Simulation summary

[DFT (r2SCAN)] NpSbTe (P4/nmm): V/N = 29.2 Å³ per atom
[hybrid DFT (HSE06)] LuMn6Se8 (Fm-3m), uniaxial strain ∥ [111]: +1% (remark: not the ground state): magnetic moment per atom = 1.93 Bohr magnetons per atom
[DFT (r2SCAN)] C4H14Br2CoN2O6 (P21/c): arithmetic mean of the Voigt and Reuss shear moduli = 6.75 GPa, VRH Young's modulus = 17.26 GPa, largest atomic spin magnetic moment = 2.637 μ_B, ν_VRH = 0.278, polycrystalline P-wave velocity = 3.208 km s⁻¹, polycrystalline shear wave velocity = 1.778 km s⁻¹
[PET-OMat-S (machine-learned potential)] Nb5Ag2 (I4/mmm), +2.4% equibiaxial strain in (110), other strain components zero: strain energy = 17.59 meV per atom, avg. in-plane stress (+ = tension) = 6.043 GPa
[hybrid DFT (HSE06)] TbPd4Au (F-43m): computed band-gap energy = 0.00 eV
[rSCAN] Mg4Ni3In (P4/mmm), same cell size and shape as Mg4Pd3In: computed band-gap energy = 0.00 eV
[hybrid DFT (HSE06)] Sr2Au2AsSb (P3m1), same cell size and shape as Ca2Au2AsSb: computed band-gap energy = 0.00 eV
[PET-OMAD-S (machine-learned potential)] stannite-type Cu2ZnGeTe4: V/N = 26.8 Å³ per atom
[r²SCAN+rVV10] Pd3PtNi6 (Pm), ordered, space group Pm, 54% unlike pairs: magnetic moment per atom = 0.62 Bohr magnetons per atom
[TPSS] Zn3Pb5Se4Te4 (Cm) (remark: doubtful: it includes the strain energy of another functional's geometry): formation energy = -0.35 eV/atom
[DFT (LDA)] MnCoTiSi2 (I-4m2): softest optical mode frequency at q = 0 (negative if unstable) = 157.5 1/cm
[PET-OMat-S (machine-learned potential)] La2Sb (I4/mmm), (001)-plane biaxial strain: +3.6%: V/N = 34.4 Å³ per atom; vs observed: unstrained La2Sb (I4/mmm): volume 32.32 Å³/atom (diffraction)